DFT results

crystal & space group & case & theory & result & experiment \\
\hline
Bi1 Ge1 S4 Sb1 & #160 & - & rev-vdW-DF2 & E_f -0.4 eV/atom & - \\
CaF2-type CoSi2 & - & +1% axial strain along [111] at fixed cross-section & PET-OMAD-S (machine-learned potential) & frequency of the lowest Γ-point optical mode (negative values denote imaginary frequencies) 320.1 cm^-1 & - \\
double perovskite Ba2YTaO6 & #225 & - & DFT-PBE & density 6.906 g/cm^3; average nearest-neighbor distance ⟨dNN⟩ 2.231 angstrom; unit-cell edge length a 8.509 angstrom; average distance from the Y site to its 6 nearest neighbors 2.248 angstrom & a = 8.423 Å (powder, X-ray diffraction) \\
S1 Se3 Sn1 Zr1 & #156 & (0001) in-plane biaxial strain of -1% & CHGNet 0.3.0+D3(BJ) (machine-learned potential) & volume per atom 24 Å^3/atom & - \\
InGa2Al2N5 & R3m & - & DFT-PBEsol & volume per atom 12 Å^3/atom & - \\
ruthenium nickel germanide (RuNiGe2) & #11 & (001) in-plane biaxial strain of +2.4% & DFT (LDA) & density of states within about 0.2 eV of the Fermi energy 0.419 states/eV per atom; strain energy 12.06 meV atom⁻¹; average of the two in-plane principal stresses (tension taken as positive) 5.707 GPa & - \\
Ag1 Cl1 Ni1 P1 & #160 & in the AgNiPBr lattice & DFT-PBE & average vF 2.227 10⁵ m/s & - \\
Ru-Al compound Ru3Al2 & #187 & - & DFT (r2SCAN) & E_f -0.1 eV/atom & - \\
Hf4Ti3N7 & C2/m & +2% uniaxial strain along [010] & DFT-PBEsol & volume per atom 11 Å^3/atom & - \\
ordered W0.5Mo0.5S2 & - & 2D slab & DFT (r2SCAN) & conduction band minimum below the vacuum level 4.1 eV & - \\
ordered Sn0.5Ge0.5O2 & #82 & - & DFT (r2SCAN) & reciprocal of the direction-averaged inverse hole effective mass 3.615 mₑ & - \\
Ga2B2N3As & R3m & at 1 GPa & DFT (LDA) & volume per atom 10 Å^3/atom & - \\